Computed values

A neutral Al-on-As antisite (site 1 of 3) in Ga4Al2P3As3 (Pm) (24-atom cell) was studied in DD-RSH-CAM, where its calculated largest gap near EF equals 0.284 eV and its calculated energy gap between occupied and unoccupied states equals 0.000 eV.
Within rVV10, NbSn3S8 (C2/m) is found to have a ΔEf of -0.63 eV atom⁻¹.
NbMoAl2 (P4mm) was studied in RPA@r2SCAN, where its ΔH_mix relative to MoAl (P4/nmm) and NbAl (P4/nmm) equals 3.527 meV atom⁻¹.
Within SCAN+rVV10, Ta₅VPt₂ (P4̄m2, No. 115) is found to have a net magnetization of 0.10 Bohr magnetons per atom.
Within r2SCAN+rVV10, P incorporated on the O sublattice (P_O) (site 4 of 4) in K₂ZnSi₂O₆ (C222₁, No. 20) (substitution level 1/24) is found to have a M_tot per cell of 1 μB and a highest spin magnetic moment among all atomic sites of 0.410 μB.
Y incorporated on the Ir sublattice (Y_Ir) in D019 MoIr₃ (substitution level 1/18) was studied in r2SCAN+SOC (remark: doubtful: it includes the strain energy of another functional's geometry), where its energy of substitution equals 1.73 eV.
Within r2SCAN+D3(BJ), P substituting for Se in Ta2Se (P4/nmm) (1 in 8) is found to have an a-axis length of 3.359 Å, a cell parameter along the c axis of 9.798 Å, an average distance from the dopant site to its 5 nearest neighbors of 2.566 Å and a per-atom volume change ΔV/V0 of -1.706 %.
FeBi₂HfO₆ (P2₁/c, No. 14) was studied in AM05, where its highest spin magnetic moment among all atomic sites equals 3.562 μB.
The (100) surface plane of AgInGeO₄ (I4̄, No. 82) (8.1-Å-thick slab) was studied in DFT (LDA), where its ionization energy equals 7.20 eV.
The (112̄0) surface plane of NiCu₃ (P6̄m2, No. 187) (6.2-Å-thick slab) was studied in DFT (r2SCAN) (remark: doubtful), where its work function equals 4.47 eV.
Within SCAN+rVV10, Rb incorporated on the Cs sublattice (Rb_Cs) in Cs₂PdH₂ (I4/mmm, No. 139) (substitution level 1/10) (remark: doubtful: it includes the strain energy of another functional's geometry) is found to have an energy of substitution of 0.09 eV.
A neutral Al vacancy in ScAlN2 (Pmc21) (32-atom cell) was studied in RS-DDH (remark: doubtful), where its calculated largest gap near EF equals 1.607 eV.
Mg incorporated on the Sc sublattice (Mg_Sc) in Sc₂C (P3̄m1, No. 164) (substitution level 1/18) was studied in MS1, where its near-Fermi-level density of states (DOS, window half-width ≈ 0.4 eV) equals 0.658 states/eV per atom.
Within sX-LDA, the (100) surface plane of Na₂CdSnS₄ (I4̄, No. 82) (12.9-Å-thick slab) is found to have a calculated Eg of 2.47 eV.
Te incorporated on the Bi sublattice (Te_Bi) (site 2 of 2) in SrPdBi₂O₆ (R3, No. 146) (substitution level 1/8) was studied in DFT-PBEsol, where its energy of substitution equals 1.38 eV.
Within DFT-PBEsol, the (112̄0) surface plane of Sc₂GeTe (R3m, No. 160) (9.9-Å-thick slab) is found to have an E_surf of 1.21 J/m².
A neutral Mg-on-Ta antisite in Mg5Ta3N8 (R-3m) (32-atom cell) was studied in DFT (r2SCAN), where its average nearest-neighbor outward relaxation at the defect site equals 0.066 Å and its maximum atomic displacement in the host lattice equals 0.143 Å.
Within hybrid DFT (HSE06), the (100) surface plane of TaNi₂Al₅ (I4/mmm, No. 139) (3.9-Å-thick slab) is found to have a calculated Eg of 0.00 eV.
The (110) surface of CoCrO4 (Cmcm) (4.5 Å film) was studied in HSE12s, where its calculated Eg equals 3.58 eV.
Ba₂GeO₄ (P2₁/m, No. 11) was studied in rigid-ion Morse (force field), where its mean atomic volume equals 18.3 A^3/atom.
Pb incorporated on the Ca sublattice (Pb_Ca) in CaCuBN (P4/nmm, No. 129) (substitution level 1/8) was studied in r2SCAN+SOC, where its near-Fermi-level density of states (DOS, window half-width ≈ 0.4 eV) equals 0.252 states/eV per atom.
As incorporated on the O sublattice (As_O) in 2H-YCuO₂ (P6₃/mmc, No. 194) (substitution level 1/16) was studied in r2SCAN+rVV10 (remark: doubtful: it includes the strain energy of another functional's geometry), where its energy of substitution equals 5.67 eV.
Within DFT (r2SCAN), the (112̄0) surface plane of TiCuAl₂ (R3̄m, No. 166) (7.1-Å-thick slab) is found to have an average nearest-neighbor distance of 2.577 Å, an extent of the slab's atomic coordinates along the surface normal of 5.598 Å and a minimum interatomic distance of 2.451 Å.
Measurements on NaOsO3 (Pnma) find a Debye temperature of 462 K (from the low-temperature heat capacity, on a compressed powder). Within MACE-MPA-0 (machine-learned potential), perovskite NaOsO₃ is found to have an isotropic shear modulus μ (Hill approximation) of 69.41 GPa, a VRH Young's modulus of 179.8 GPa, a Poisson's ratio (Voigt–Reuss–Hill average) of 0.295, a polycrystalline longitudinal sound velocity of 5.531 km/s, an isotropic aggregate VS of 2.981 km/s and a Debye temperature ΘD from the average sound velocity of 444.0 K.